Simulation summary

Ta3Nb4 (I4/mmm, tetragonal), W substituting for Ta (site 1 of 2), 1 in 15 | r2SCAN+SOC (remark: doubtful: it includes the strain energy of another functional's geometry) | energy of substitution: -0.04 eV
Sc5Rh4Sn (P4/mmm, tetragonal), (110) facet, 6.7 Å film | GGA-PBEsol | work function Φ: 4.04 eV
Zr2TiGeO8 (C222, orthorhombic), vanadium substituting for Ti, 1 in 4 | r2SCAN+D3(BJ) | total magnetic moment per cell: 1 Bohr magnetons | highest spin magnetic moment among all atomic sites: 0.814 Bohr magnetons
B3N2P (C222, orthorhombic), O substituting for N (site 3 of 3), 1 in 8 | TASK | total magnetic moment per cell: 0.997 Bohr magnetons | highest spin magnetic moment among all atomic sites: 0.207 Bohr magnetons
IrPd5 (P-6m2, hexagonal), Zn substituting for Pd (site 2 of 3), 1 in 45 | GGA-PBEsol | energy of substitution: -1.49 eV
beta-tellurium(VI) oxide, Rh substituting for Te, 1 in 8 | HISS | calculated largest energy gap near the Fermi level: 1.769 eV | calculated energy gap between occupied and unoccupied states: 1.769 eV | total magnetic moment per cell: 3 Bohr magnetons | highest spin magnetic moment among all atomic sites: 1.275 Bohr magnetons [experimental value: undoped TeO3 (R-3c): optical gap = 3.1 eV (at an unstated temperature, by diffuse reflectance)]
MnGaSn, (001) film, about 12 Å thick | GGA-PBEsol | work function Φ: 4.68 eV
Ca4Pd3PtIn2 (P1, triclinic) | GGA-PBEsol | formation energy from the elements: -0.75 eV atom⁻¹
K2AgCoH6 (P-3m1), neutral Ag-on-K antisite, 30-atom cell, from the pure elements | HSE06 hybrid DFT (remark: doubtful: it includes the strain energy of another functional's geometry) | formation energy: 1.86 eV
Hf2TiNbN4 (I-4m2), (100) surface, 4.4 Å film | r2SCAN meta-GGA | work function Φ: 2.48 eV
Ag7Cu2 (R-3, rhombohedral), Ni substituting for Cu, 1 in 8 | r2SCAN meta-GGA | cell parameter a: 4.924 Å | c-axis lattice parameter: 20.63 Å | mean dopant–neighbour distance over the 12 closest atoms: 2.782 Å | change in average atomic volume: -0.178 %
Ca6NiAs2 (P-62m) | r2SCAN+rVV10 | DOS near E_F (about ±0.2 eV): 0.563 states/eV per atom
Pt2Ge (Pnma, orthorhombic) | GGA-PBEsol | formation energy from the elements: -0.36 eV atom⁻¹
ordered Ta0.25Nb0.75O2 (Immm, orthorhombic), (001) facet, 10.5 Å film | HSE06 hybrid DFT | calculated band gap: 0.00 eV
ordered Sc0.5In0.25Al0.25N (P4/mmm, tetragonal) | GGA-PBEsol | directional harmonic mean hole mass ⟨1/m_h*⟩⁻¹: 0.290 m0 | Hill-averaged shear modulus G_H: 139.2 GPa | E_VRH: 339.2 GPa | c11: 418.2 GPa | c12: 74.41 GPa
Be2HgZnS4 (Cm) | M11-L | calculated largest energy gap near the Fermi level: 2.006 eV | calculated energy gap between occupied and unoccupied states: 2.006 eV
Ru2Al3 (I4/mmm, tetragonal), As substituting for Al (next to 9 Al and 5 Ru), 1 in 27 | r2SCAN+rVV10 | energy of substitution: 0.52 eV
Ta2NbMoS8 (Pmm2, orthorhombic), neutral S vacancy (next to 1 Nb and 2 Ta), 24-atom cell | optB88-vdW | DOS near E_F (about ±0.4 eV): 0.429 states/eV per atom
ordered In0.75Ga0.25P0.5As0.5 (P-4m2, tetragonal), neutral Ga antisite on the As site (site 3 of 3), 32-atom cell, from the pure elements | r2SCAN+D3(BJ)-ATM | formation energy: 2.10 eV
Cu2Al3 (P-3m1, trigonal), Ga substituting for Cu, 1 in 12 | r2SCAN meta-GGA | cell parameter a: 4.107 Å | c-axis lattice parameter: 5.086 Å | mean dopant–neighbour distance over the 11 closest atoms: 2.736 Å | change in average atomic volume: 2.119 %
FrLuS2 (R-3m, rhombohedral), (11-20) facet, 7.9 Å film | HSE06 hybrid DFT | mean NN distance: 2.831 Å | slab thickness between the outermost nuclei: 7.277 Å | shortest interatomic distance: 2.531 Å
CaLaCo4As4 (P4/mmm) | vdW-DF2 | calculated band gap: 0.00 eV
TaNiGe (Pnma, orthorhombic), (001) facet, 7.1 Å film | r2SCAN meta-GGA | DOS near E_F (about ±0.2 eV): 0.822 states/eV per atom
Ta2O5 (Cmmm), Te substituting for Ta, 12.5% Te | GGA-PBEsol (remark: doubtful) | total magnetic moment per cell: 0.333 Bohr magnetons | highest spin magnetic moment among all atomic sites: 0.052 Bohr magnetons